First-principles data

Compound, Symmetry, System, Functional, Remark, Result, lab value
hexagonal Cr₂TiHfGe₂, "P6̄2m, No. 189", -, DFT-r2SCAN, -, site magnetic moment (max.) 2.41 Bohr magnetons; μ_0M_s 0.46 T; abs(P(EF)) 18 %; energy gain of the FM state over the most stable alternative spin configuration 92 meV per magnetic atom, -
orthorhombic RuHoB₂, "Pnma, No. 62", -, DFT-r2SCAN, -, bulk modulus B 198 GPa, -
triclinic Cr₂GeO₅, "P1̄, No. 2", -, DFT-r2SCAN, -, mass density 5.07 g/cc; cohesive energy (E_coh) 5.33 eV atom⁻¹, -
monoclinic GaMn₄Ge, "P2/m, No. 10", (110) surface, DFT-r2SCAN, -, electron work function 4.35 eV, -
Fe2OCl4, Cmc21, -, r2SCAN+U+rVV10, -, magnetization M 0.00 Bohr magnetons per atom, -
tetragonal TcTa₄Ba₃O₁₅, "P4/mbm, No. 127", -, DFT-r2SCAN, -, mass density 7.76 g/cc; ΔE vs. competing phases 8 meV/atom; cohesive energy (E_coh) 6.86 eV atom⁻¹, -
tetragonal ZnTa₂Zr, "P4mm, No. 99", -, DFT-r2SCAN, -, mean atomic volume 18.2 A^3/atom, -
tetragonal ZrPbF₈, "I4̄m2, No. 119", -, DFT-r2SCAN, -, mean atomic volume 12.7 A^3/atom, -
natisite-type VLi₂SiO₅, -, -, r2SCAN+U, -, formation energy from the elements -2.72 eV atom⁻¹, -
tetragonal MnBaGe, "P4/nmm, No. 129", -, DFT-r2SCAN, -, mean atomic volume 26.9 A^3/atom, volume = 26.73 Å³/atom (diffraction)
orthorhombic Ag₄Ca₃Si₃, "Immm, No. 71", -, DFT-r2SCAN, -, formation energy from the elements -0.34 eV atom⁻¹, -
rhombohedral Sc₅LiP₄S₂, "R3̄m, No. 166", -, DFT-r2SCAN, -, magnetization M 0.00 Bohr magnetons per atom, -
hexagonal MnRe₆B₃, "P6₃mc, No. 186", -, DFT-PBEsol, -, magnetization M 0.00 Bohr magnetons per atom, -
ScZr2Nb2Mn4Fe4Al2, I-4, -, DFT-r2SCAN, -, mean atomic volume 15.3 A^3/atom, -
LiTi2O4, Imma, -, r2SCAN+U, -, mean atomic volume 10.8 A^3/atom, LiTi2O4 (Fd-3m): volume = 10.55 Å³/atom (diffraction)
Y2Zr2O2N2I3F, P-3m1, -, r2SCAN+rVV10, -, formation energy from the elements -2.62 eV atom⁻¹, -
HfNb5C4, C2/m, (11-1) surface, DFT-r2SCAN, -, electron work function 3.37 eV, -
fluorite-type MgF₂, "Fm3̄m, No. 225", -, DFT-r2SCAN, -, mean atomic volume 9.9 A^3/atom, MgF2 (P42/mnm): volume = 10.73 Å³/atom (diffraction)
rhombohedral AlMn₂C, "R3̄m, No. 166", -, DFT-r2SCAN, -, mass density 5.47 g/cc; ΔE vs. competing phases 21 meV/atom; cohesive energy (E_coh) 4.60 eV atom⁻¹; D(EF) 0.23 per eV per atom, -
cubic Al₄Pd₃Fe, "Im3̄m, No. 229", -, DFT-r2SCAN, -, site magnetic moment (max.) 2.13 Bohr magnetons; μ_0M_s 0.18 T; abs(P(EF)) 53 %; energy gain of the FM state over the most stable alternative spin configuration 65 meV per magnetic atom, -
tetragonal Nb₃Hf₂S₂, "I4/mmm, No. 139", -, DFT-r2SCAN, -, mean atomic volume 18.2 A^3/atom, -
triclinic Au₂SbI, "P1̄, No. 2", -, r2SCAN+rVV10, -, mean atomic volume 26.8 A^3/atom, -
Cs2Cu2TiTe4, C222, -, DFT-r2SCAN, -, formation energy from the elements -0.87 eV atom⁻¹, -
monoclinic HfFe₂Se₄, "C2/m, No. 12", -, r2SCAN+U+rVV10, -, mass density 6.02 g/cc, -
orthorhombic Ga₅Rh₂Co₂Li₂, "Cmcm, No. 63", "double counting: fixed, bands: r2scan, kelvin: 600", "r2SCAN+DMFT at 600 K with a fixed double counting, paramagnetic", -, "gap in the paramagnetic DMFT spectral function 0.0 eV; maximum persistent local moment μ_loc (one Cartesian component, paramagnetic DMFT) 0.63 Bohr magnetons; highest DMFT-calculated instantaneous local moment along the quantization axis 1.53 Bohr magnetons", -
cubic HfPdBa₂O₆, "Fm3̄m, No. 225", -, DFT-r2SCAN, -, mass density 7.99 g/cc; ΔE vs. competing phases 27 meV/atom; cohesive energy (E_coh) 5.79 eV atom⁻¹, -
trigonal Tl₂Zr₃B₄, "P3̄m1, No. 164", (0001) surface, DFT-r2SCAN, -, γ_surf 0.21 J m⁻², -
rhombohedral VCr₃Mg₂S₈, "R3̄m, No. 166", -, a test of r2SCAN's magnetic order (no splitting calculated), not an altermagnet, HSE06-calculated average altermagnetic (AM) splitting of opposite-spin bands 0.000 eV, -
hexagonal Mg₁₉P₂N₁₀Te, "P6₃/mmc, No. 194", -, DFT-HSE06, -, calculated band gap 1.78 eV, -
monoclinic Al₃LaO₆, "C2/c, No. 15", -, r2SCAN+rVV10, -, formation energy from the elements -3.46 eV atom⁻¹, -
rhombohedral Sc₃Li₂AsS₄, "R3̄m, No. 166", -, DFT-r2SCAN, -, bulk modulus B 59 GPa, -
rhombohedral NiPbO₃, "R3c, No. 161", -, r2SCAN+U, -, formation energy from the elements -1.15 eV atom⁻¹, -